Calculated properties

Within Boltzmann equation in PET-MAD, on a structure that the potential relaxed and DFT didn't, Mg₂BaAs₂ (I4/mmm, tetragonal) (temperature: 300) is found to have a MLIP-BTE ⟨κ_lat⟩ at 300 K of 2.99 W/mK, a BTE-calculated κ_latt in the direction of easiest heat flow at 300 K (ML interatomic potential) of 3.79 W/mK, a smallest principal value of the MLIP-based BTE lattice thermal conductivity tensor at 300 K of 1.39 W/mK, a κL anisotropy (max/min) at 300 K from the phonon BTE with an ML potential of 2.73, a Tr(κL)/3 of the isotope-pure crystal at 300 K from the phonon Boltzmann equation with an ML interatomic potential of 3.14 W/mK and a MLIP-predicted mean relative line width of the phonon modes at 300 K from the Peierls-Boltzmann equation of 2.2 %. Within DFT-r2SCAN, NiTeO4 (P2/c) is found to have a ρ_calc of 6.44 g/cc, an energy relative to competing phases of 10 meV per atom and an atomization energy per atom of 4.16 eV/atom. Na3ScF6 (R3) was studied in DFT-r2SCAN, where its formation energy equals -3.5 eV/atom. K2MnF6 (P63mc) was studied in DFT-r2SCAN, where its formation energy equals -3.0 eV/atom. Within DFT-r2SCAN, Pt₂Sc (Immm, orthorhombic) is found to have a bulk modulus B0 of 180 GPa. Within DFT-PBEsol, IrZnGa (Fdd2) is found to have a volume of 14 Å³ per atom. Ca2CoSi2O7 (P-421m) was studied in r2SCAN+U, where its max. AM spin splitting equals 0.00 eV, its mean altermagnetic spin-splitting energy ⟨ΔE⟩ equals 0.000 eV and its E(lowest non-altermagnetic order) − E(lowest altermagnetic order) equals 0.0 meV per magnetic atom. Within DFT-r2SCAN, NbMnO₃ (Im3̄, cubic) is found to have a site magnetic moment (max.) of 4.49 μ_B, a μ_0M_s of 0.81 T, a magnitude of the spin polarisation P at the Fermi energy of 80 % and a magnetic energy difference ΔE = E_other − EFM (lowest-energy other order) of 13 meV per magnetic atom. Y4Os3Ga5 (P-1) was studied in DFT-r2SCAN, where its volume equals 18 Å³ per atom. Within DFT-r2SCAN, Ga₃PtMn₅ (C2/m, monoclinic) is found to have a formation energy of -0.3 eV/atom. Within r2SCAN+rVV10, Mg₈O₉H₂ (C2/m, monoclinic) is found to have a volume of 9 Å³ per atom. Within DFT-r2SCAN, tetragonal CrB (I4₁/amd, tetragonal) is found to have a volume of 8 Å³ per atom. Experiment gives CrB (Cmcm) a volume of 8.50 Å³/atom (diffraction).